Crystal; Symmetry; Case; Functional; Remark; Result; measured
monoclinic Sc4TiVPd6; C2/m; -; PBEsol; -; volume 17 Å³/atom; -
ZrS3; P21/m; +0.75% uniaxial strain along [100]; r²SCAN+D3(BJ); -; "energy relative to the unstrained cell 0.331 meV/atom; uniaxial stress, positive in tension 0.771 GPa"; -
orthorhombic Ag4Al3; Immm; +2% biaxial strain in the (001) plane; EAM (force field); doubtful: it relaxed to a cell whose proportions differ from the given one's by over 8%; lowest optical phonon at the zone centre (negative if imaginary) 26.28 cm⁻¹; -
orthorhombic InS; Pnnm; -3.6% biaxial strain in the (100) plane; r²SCAN; -; volume 25 Å³/atom; unstrained InS (Pnnm): volume = 23.29 Å³/atom (diffraction)
cubic NiSnGe; F-43m; -; optB88-vdW; without LO-TO splitting; highest zone-center phonon frequency 170 cm-1; -
rhombohedral Hg2Zn4S5Se; R3m; -; HSE06; -; calculated smallest direct gap 1.541 eV; -
trigonal Pb2CGe; P3m1; -; PBEsol; -; formation energy 1.0 eV/atom; -
monoclinic Mg2Cd3ZnO6; C2; -; r²SCAN; -; formation energy -1.7 eV/atom; -
cubic Ba2OsH6; Fm-3m; -; HSE06; -; formation energy -0.6 eV/atom; -
Zn4S3Te; R3m; -3% uniaxial strain along [0001]; HSE06; -; mean transverse strain 0.753 %; -
tetragonal MgYPtGe2; I-4m2; -; PBEsol; -; volume 18 Å³/atom; -
orthorhombic Mo3Ge2Si4; C222; -; HSE06; -; calculated smallest direct gap 0.975 eV; -
tetragonal CuIn5; P4/mmm; -; PBEsol; -; volume 23 Å³/atom; -
orthorhombic Sc6AlN7; Immm; -1.6% biaxial strain in the (001) plane; HSE06; -; "longest distance from N to its first shell of neighbours 2.254 Å; strain normal to the (001) plane 0.725 %"; -
tetragonal Pt5Cu; P4/mmm; -; MS-PBEl; -; density of states within about 0.2 eV of the Fermi level 1.425 states/eV per atom; -
monoclinic B2PSb; C2/m; -; PET-OMat-S (machine-learned potential); without LO-TO splitting; highest zone-center phonon frequency 415 cm-1; -
cubic Li3Te; Pm-3m; -; r²SCAN; -; "density of states within about 0.2 eV of the Fermi level 0.158 states/eV per atom; Drude plasma energy (mean over directions) 3.821 eV; resistivity times mean free path, ρλ (mean over directions) 27.34 10⁻¹⁶ Ω m²"; -
omega-Ta; P6/mmm; -; HSE06; -; "density of states within about 0.2 eV of the Fermi level 0.785 states/eV per atom; mean Fermi velocity 5.399 10⁵ m/s"; -
HfNbNiSi3; Amm2; -; r²SCAN; -; lowest optical phonon at the zone centre (negative if imaginary) 125.6 cm⁻¹; -
hexagonal Fe3GaSi2; P6/mmm; -; HSE03; -; net magnetic moment 0.0 μB/atom; -
tetragonal InBi; P4/nmm; -; PBEsol; -; bulk modulus 43 GPa; -
HfPt2B2; I4/mmm; -; MACE-MPA-0 (machine-learned potential); -; volume 12 Å³/atom; -
cubic ordered GaSb0.25P0.75; P-43m; -; PBEsol; -; energy of mixing from GaP and GaSb in the F-43m structure 60.42 meV/atom; -
tetragonal SrCu2O2; I4_1/amd; +1% uniaxial strain along [001]; PBEsol; -; "lowest optical phonon at the zone centre (negative if imaginary) 51.38 cm⁻¹; mean electronic relative permittivity 6.261; long-wavelength refractive index (mean over directions) 2.502; birefringence (extraordinary less ordinary index) -0.102"; -